{"compound": "zinc blende CdS", "method": "r²SCAN", "mean atomic volume [Å³/atom]": 25.4, "lab value": "volume 24.81 Å³/atom (diffraction)"}
{"compound": "PtTa5", "space_group": "C2/m", "system": "(100) in-plane biaxial strain of +1.5%", "method": "HSE", "mean atomic volume [Å³/atom]": 17.7}
{"compound": "CaAsN", "space_group": "P21/m", "method": "HSE", "mean atomic volume [Å³/atom]": 18.3}
{"compound": "Co3Mo", "space_group": "Pm-3m", "method": "r²SCAN", "mean atomic volume [Å³/atom]": 11.3, "lab value": "Co3Mo (P63/mmc): volume 11.69 Å³/atom (diffraction)"}
{"compound": "PbSe", "space_group": "P63mc", "method": "r²SCAN+rVV10", "mean atomic volume [Å³/atom]": 31.9, "lab value": "PbSe (Fm-3m): volume 28.71 Å³/atom (diffraction)"}
{"compound": "In6P3Sb2As", "space_group": "C2/m", "method": "HISS+SOC", "mean atomic volume [Å³/atom]": 23.1}
{"compound": "Cu2Cd3Zr3", "space_group": "P-62m", "method": "HSEsol", "mean atomic volume [Å³/atom]": 18.6}
{"compound": "AlInBa", "space_group": "I4/mmm", "method": "GGA-PBEsol", "mean atomic volume [Å³/atom]": 30.3}
{"compound": "ordered Sr0.5Ca0.5I2", "space_group": "P2/m", "method": "rVV10", "mean atomic volume [Å³/atom]": 42.4}
{"compound": "1T-VSe2", "system": "(0001) in-plane biaxial strain of -1.6%", "method": "r²SCAN+D3(BJ)", "mean atomic volume [Å³/atom]": 19.9}
{"compound": "ordered ZnS0.8Te0.2", "space_group": "R3m", "method": "GGA-PBEsol", "mean atomic volume [Å³/atom]": 20.8}
{"compound": "V4WOs", "space_group": "Cmmm", "method": "HSE", "mean atomic volume [Å³/atom]": 13.5}